Simulation summary

1. Ti3C2Si in P63/mmc: AM05 near-Fermi-level density of states (DOS, window half-width ≈ 0.4 eV) 0.303 states/eV per atom
2. ordered Ba$_{0.75}$Ca$_{0.25}$ in Fm$\bar{3}$m: GGA-PBEsol lattice parameter a 9.468 Å
3. NbCrN in P4/nmm: r²SCAN lattice parameter a 3.009 Å, c lattice constant 7.356 Å [lab value: a = 3.037, c = 7.391 Å (diffraction)]
4. MoSe$_8$Ta$_2$W in P3m1: r2SCAN+SOC near-Fermi-level density of states (DOS, window half-width ≈ 0.4 eV) 0.326 states/eV per atom
5. (010) CoFe$_2$Ni$_3$ surface in Cmmm, film thickness 10.4 Å: HSE theoretical band gap 0.00 eV
6. Ca$_2$Pd$_3$PtSi$_4$ in P$\bar{4}$m2, neutral Pt antisite on the Pd site (Pt$_{Pd}$) (5-fold site), 40 atoms per supercell: r2SCAN+SOC near-Fermi-level density of states (DOS, window half-width ≈ 0.4 eV) 0.431 states/eV per atom
7. CoGaMo in F$\bar{4}$3m, Co-site Mn (Mn$_{Co}$), 1 in every 8 substituted: TM (remark: doubtful: it includes the strain energy of another functional's geometry) substitution energy E$_{sub}$ 1.02 eV
8. (101) Ru$_3$ScTi$_2$ surface in P4/mmm, film thickness 11.7 Å: r²SCAN average nearest-neighbor distance 2.572 Å, height difference between the highest and lowest nuclei in the film 10.36 Å, separation of the closest pair of atoms 2.424 Å
9. AlBrCl$_5$Ti in P1: HSE theoretical band gap 2.31 eV
10. CrMo$_4$Nb in P4/mmm: r²SCAN lattice parameter a 3.128 Å, c lattice constant 9.399 Å, D$_{calc}$ 9.544 g/cm^3, average nearest-neighbor distance 2.694 Å, separation of the closest pair of atoms 2.664 Å
11. BiBr$_6$Rh in C2: TM average electron effective mass 1.56 m_0
12. CoNiAs in P-62m, (10-10) surface, 5.2 Å film: GGA-PBEsol surface energy σ 1.65 J/m^2
13. Ru2CoNi2Al3 in R3m, (11-20) surface, 8.2 Å film: HSE theoretical band gap 0.00 eV
14. Ba$_2$LaO$_6$Ta in R$\bar{3}$, La-site K (K$_{La}$), 1 in every 4 substituted: r2SCAN+D3(BJ)-ATM total spin magnetic moment of the cell 2 μB, maximum site-projected spin moment 0.152 μB
15. Hf2PtAu in P21/m, (001) surface, 12.6 Å film: HSE work function φ 2.98 eV
16. (010) Ge$_2$N$_4$Si surface in P2$_1$/m, film thickness 7.6 Å: GGA-PBEsol surface energy σ 2.36 J/m^2